Calculated properties

At the SG4 level, MgZn4Se2Te3 in R3m (+2% uniaxial strain along [11-20], other dimensions held) shows a theoretical band gap Eg of 0.53 eV.

According to HSE06, In2AlBN4 in Pm has a theoretical band gap Eg of 1.98 eV.

According to PBEsol+DMFT, the manganese selenide Mn2Se3 in R-3c has a theoretical band gap Eg of 0.00 eV.

At the rMS-RPBEl level, the lithium oxide LiO8 in Cm shows a theoretical band gap Eg of 0.00 eV.

At the HSE06 level, AuSb3O6 in P2/m (lattice fixed to that of AuBi3O6) shows a theoretical band gap Eg of 1.34 eV.

At the HISS level, Mg4Pt2PdAu in R-3m shows a theoretical band gap Eg of 0.00 eV.

According to HSE06, Sr3Ge2O7 in I4/mmm (+3% uniaxial strain parallel to [110]) has a theoretical band gap Eg of 3.10 eV.

At the GLLB-SC level, calcium hexafluorosilicate in R-3 (+1% uniaxial strain parallel to [0001]) shows a theoretical band gap Eg of 13.89 eV.

According to HSE06@PBE, montroydite (HgO) in Pnma (+1.5% uniaxial strain along [100], other dimensions held) has a theoretical band gap Eg of 2.11 eV. Measurements on unstrained HgO (Pnma) find a band gap of 2.2 eV.

At the r2SCAN level, the beryllium zinc lead arsenide BeZnPb2As4 in Fmm2 shows a theoretical band gap Eg of 0.00 eV.

At the HSE06 level, intermetallic Sc2FeAg in P4/mmm shows a theoretical band gap Eg of 0.00 eV.

At the BEEF-vdW level, ordered Mg0.25Zn0.75Se0.5Te0.5 in Cmmm shows a theoretical band gap Eg of 0.00 eV.

At the HSE06 level, cadmium titanate in Pnma shows a theoretical band gap Eg of 3.71 eV. Measurements on CdTiO3 (Pnma) find a band gap of 2.8 eV (powder, diffuse reflectance).

According to PBEsol, PbHg2BeTe4 in R3m (remark: doubtful: the gap is so narrow that the bands may be crossed or inverted) has a theoretical band gap Eg of 0.12 eV.

At the r²SCANh level, ordered K2PtTe1.5Se0.5 in Cm (+1.6% biaxial strain in (100), no Poisson relaxation) shows a theoretical band gap Eg of 1.59 eV.

At the HSE06 level, In2STe2 in R-3m shows a theoretical band gap Eg of 0.00 eV.